Simulation summary

compound, space group, system, theory, remark, calculated band gap [eV], experiment
MgAuP, P63/mmc, at 8 GPa, HSE, -, 0.00, -
Al6AsP5, Cm, +1% uniaxial strain along [001], HSE06@PBE, -, 2.20, -
C₁₃H₁₀N₄O₅, #5, +1.5% biaxial strain in the (010) plane, HSE06+D3, -, 2.99, -
intermetallic VTa₈, #139, on the lattice of VMo8, mBEEF, -, 0.00, -
CsNbO₃ (cesium niobium oxide), #99, -, HSE, -, 3.06, -
Fe2CoPtNi2, P4mm, -, r²SCAN, -, 0.00, -
Ba₂Sr₂Se₃Te, #139, at 4 GPa, B1WC, -, 2.45, -
Sn₃SSeTe, #5, -, HSE, -, 0.00, -
TaOsAgO₆ (tantalum osmium silver oxide), #149, -, HSE, -, 0.00, -
BaSrMgGa₂Sb₄, #8, on the lattice of BaSrMgGa2As4, HSE, -, 0.00, -
CaPb2S3, I4/mmm, -, PBE0, -, 2.16, -
C₄H₅N₃O₂, #1, +3% uniaxial strain along [100], LDA, -, 2.25, -
SrCaZnP2, Cmc21, -2% biaxial strain in the (001) plane, PBEsol0, -, 2.19, -
orthorhombic AgCNS, Pnnm, -2% uniaxial strain along [001], GW (G0W0@r²SCAN), -, 3.90, "AgCNS (C2/c): band gap = 3.4 eV (powder, nanostructure, diffuse reflectance)"
paramelaconite (Cu₄O₃), -, -2.4% biaxial strain in the (110) plane, HSE, doubtful, 1.77, "Cu4O3 (I41/amd): band gap = 1.34 eV (film, UV-visible transmission)"
Cl, Cmce, -, sX-LDA, -, 3.47, -